Benchmark for orthorhombic CsAgCl2

Band gap: measured: 4.17 eV (optical gap, powder, UV-vis spectrum) | calculated: optB88-vdW 2.28 eV; r2SCAN meta-GGA 2.82 eV; GGA-PBEsol 2.22 eV; DFT-LDA 2.04 eV; HSE06 hybrid DFT 3.79 eV; GW (G0W0@r2SCAN) 4.59 eV; DD-RSH-CAM with spin-orbit coupling 5.71 eV; HSE06@PBE 3.79 eV; PBE0@PBE 4.65 eV; rev-vdW-DF2 2.26 eV; RPBE+D3(BJ) 2.50 eV; GGA-PBE 2.35 eV; SCAN 2.85 eV; HSEsol 3.65 eV
Volume: measured: 29.84 Å³/atom (diffraction) | calculated: GGA-PBEsol 28.56 Å³/atom; PET-OMat-S (machine-learned potential) 31.54 Å³/atom; HSEsol 28.88 Å³/atom; rev-vdW-DF2 29.36 Å³/atom; r2SCAN+rVV10 28.96 Å³/atom; GGA-PBE 31.5 Å³/atom; PET-MAD-S 1.6 (machine-learned potential) 29.99 Å³/atom; optB86b-vdW 29.16 Å³/atom; revPBE+D3(BJ) 30.64 Å³/atom; r2SCAN meta-GGA 30.07 Å³/atom; HSE06 hybrid DFT 31.05 Å³/atom; HSE06+D3 28.69 Å³/atom